When tetragonal Al₂SiSe (space group I4̄2d) (keeping the Al₂SiTe lattice) is calculated with DD-RSH-CAM, the calculated band gap is 1.80 eV.
We ran GGA-PBEsol on MoN (space group P63/mmc) (at 3 GPa) and found that its density of states within about 0.2 eV of the Fermi level is 0.375 states/eV per atom.
We ran HISS on orthorhombic NbPt₂ (space group Immm) and found that its lowest optical phonon at the zone centre (negative if imaginary) is 111.1 cm⁻¹.
We ran HSE on orthorhombic Si₇C (space group Pmm2) ([010] axis strained uniaxially by -2.4%) and found that its calculated band gap is 0.21 eV.
We ran LDA on monoclinic CaBi₂S₃O (space group Cm) and found that its formation energy is -1.11 eV/atom.
When tetragonal TaNb₂Mo₂Rh (space group I4mm) (external pressure of 8 GPa) is calculated with GGA-PBEsol, the lowest optical phonon at the zone centre (negative if imaginary) is 77.75 cm⁻¹.
When tetragonal CsKH₂Br₄ (space group I422) is calculated with OFR2, the volume is 30.2 Å³/atom.
When orthorhombic MgZnZr₂Rh₂ (space group Imma) is calculated with r²SCAN, the density of states within about 0.4 eV of the Fermi level is 0.593 states/eV per atom, the highest zone-centre vibration of the computed cell is 325.6 cm⁻¹ and the energy of mixing from MgZrRh and ZnZrRh in the P4/nmm structure is 5.252 meV/atom.
We ran rigid-ion Morse (force field) on rhombohedral CuAlSn₂O₆ (space group R3) and found that its volume is 10.4 Å³/atom.
When orthorhombic VCo₃Ga₂ (space group Cmmm) is calculated with GGA-PBEsol, the density of states within about 0.4 eV of the Fermi level is 0.908 states/eV per atom, the spin polarisation near the Fermi level is 25.53 %, the highest zone-centre vibration of the computed cell is 300.6 cm⁻¹ and the largest spin moment on one atom is 0.603 μB.
In the lab, PbSe (Fm-3m) at ambient pressure shows a band gap of 0.26 eV (295 K, optical absorption edge). We ran HSE on B1 PbSe (external pressure of 6 GPa) and found that its calculated band gap is 0.38 eV.
We ran r2SCAN+SOC on rhombohedral BaLa₂SnO₆ (space group R3) ([0001] axis strained uniaxially by +3%) and found that its volume is 17.2 Å³/atom.
We ran r²SCAN on SrRh3Sn2 (space group P6mm) (on the lattice of CaRh3Sn2) and found that its resistivity times mean free path, ρλ (along c) is 7.188 10⁻¹⁶ Ω m².
We ran rSCAN on Au2Cu3In (space group P-62m) (remark: doubtful: it includes the strain energy of another functional's geometry) and found that its formation energy is -0.01 eV/atom.
We ran r²SCAN on monoclinic BiO₂ (space group C2/c) and found that its mean distance from Bi to its 4 nearest neighbours is 2.169 Å.
When AgSbSe3 (space group Cmcm) is calculated with r²SCAN, the volume is 25.2 Å³/atom.
We ran PET-OMAD-S (machine-learned potential) on rhombohedral Ga₃Al₂PSb₄ (space group R3m) and found that its formation energy is -0.13 eV/atom.
We ran HSE on orthorhombic AlBP₂ (space group Pmn2₁) ([100] axis strained uniaxially by +0.75%) and found that its calculated smallest direct gap is 1.393 eV.
When trigonal Mg₂HgP₂ (space group P3m1) is calculated with GGA-PBEsol, the volume is 19.6 Å³/atom.
We ran LDA on trigonal Zr₃Ti₂NbN₆ (space group P3m1) (remark: doubtful: it includes the strain energy of another functional's geometry) and found that its formation energy is -2.26 eV/atom.
When AlB2-type VB₂ ([0001] axis strained uniaxially by -1.5%) is calculated with GGA-PBEsol, the density of states within about 0.2 eV of the Fermi level is 0.385 states/eV per atom, the mean Fermi velocity is 5.108 10⁵ m/s, the energy relative to the unstrained cell is 2.591 meV/atom and the uniaxial stress, positive in tension is -7.133 GPa.
We ran PET-OMat-S (machine-learned potential) on monoclinic Ca₂In₃GaTe₈ (space group Pm) and found that its formation energy is -0.67 eV/atom.
When cubic Cs₂NaAlF₆ (space group Fm3̄m) is calculated with GGA-PBEsol, the calculated band gap is 6.99 eV.
When orthorhombic Sc₂FeRuIn₂ (space group Amm2) ([100] axis strained uniaxially by +2.4%) is calculated with r²SCAN, the energy relative to the unstrained cell is 5.132 meV/atom and the uniaxial stress, positive in tension is 3.878 GPa.
When tetragonal MgIn₂SnAs₄ (space group I4̄2m) (biaxial ε_∥ = +0.5%, (001) plane) is calculated with CHGNet 0.3.0 (machine-learned potential) (remark: without LO-TO splitting), the highest zone-center phonon is 201 cm-1.
We ran MACE-MPA-0 (machine-learned potential) on SrNiGaGe2 (space group I4mm) and found that its formation energy is -0.49 eV/atom.
We ran HSEsol on trigonal SnCdTe₂ (space group P3m1) and found that its calculated band gap is 0.62 eV.
When NaScGeO4 (space group I-4) is calculated with r2SCAN+rVV10, the formation energy is -2.49 eV/atom.
We ran GGA-PBEsol on tetragonal SrCu₂In₂ (space group I4/mmm) and found that its density of states within about 0.2 eV of the Fermi level is 0.498 states/eV per atom, its Drude plasma energy (mean over directions) is 6.089 eV, its Drude plasma energy (in the basal plane) is 6.489 eV, its Drude plasma energy (along c) is 5.195 eV, its resistivity times mean free path, ρλ (mean over directions) is 10.91 10⁻¹⁶ Ω m² and its resistivity times mean free path, ρλ (in the basal plane) is 9.528 10⁻¹⁶ Ω m².
When Bi2Te3 (hexagonal, R-3m) is measured, the formation enthalpy is -0.163 eV/atom (298 K). We ran rVV10 on rhombohedral Bi₂Te₃ (space group R3m) and found that its formation energy is -0.21 eV/atom.
When rhombohedral Cs₂B₂ZrO₆ (space group R3̄m) is calculated with optB88-vdW (remark: doubtful: it relaxed to a cell whose proportions differ from the given one's by over 8%), the calculated smallest direct gap is 3.341 eV.
When monoclinic Hg₂Zn₄TeSSe₄ (space group C2) is calculated with r²SCAN (remark: without LO-TO splitting), the highest zone-center phonon is 289 cm-1.